DFT results

compound	space group	case	method	volume [Å³/atom]	experiment
FeSn2C6P6	P-31m	-	rVV10	22	-
wolframite-type FeVO4	P2/c	-	GGA-PBEsol	10	FeVO4 (Cmcm): volume = 11.86 Å³/atom (diffraction)
W2MoS5Te	P3m1	-	r²SCAN+D3(BJ)	19	-
Hg2SeTe	R3m	-	PET-OMat-S (machine-learned potential)	34	-
AuSi4As2	C2/m	-	HSE	19	-
Xe	P6_3/mmc	-	DFT-LDA	49	-
HgS	P42/mnm	-	Stillinger-Weber (force field)	27	HgS (F-43m): volume = 25.05 Å³/atom (diffraction)
Ta-Al compound Ta6Al7	R-3m	-3% strain applied along the [11-20] axis	GGA-PBEsol	16	-
WS2	P-6m2	at 1.5 GPa	rVV10	19	WS2 (R3m) at ambient pressure: volume = 17.74 Å³/atom (diffraction)
Ba-Sr-Mg-Cd compound BaSrMg5Cd5	Pmmm	-	PET-OMat-S (machine-learned potential)	27	-
Mg2SnSi2O8	C2/m	-	HSE	10	-
Hf2IrGa3	R-3m	-	PET-OMat-S (machine-learned potential)	17	-